How well do first-principles methods describe LaNiSn2 (Cmcm)?

Debye temperature
- calculated, DFT (r2SCAN): 261 K
- experiment: 258 K (calorimetric, low-temperature heat capacity)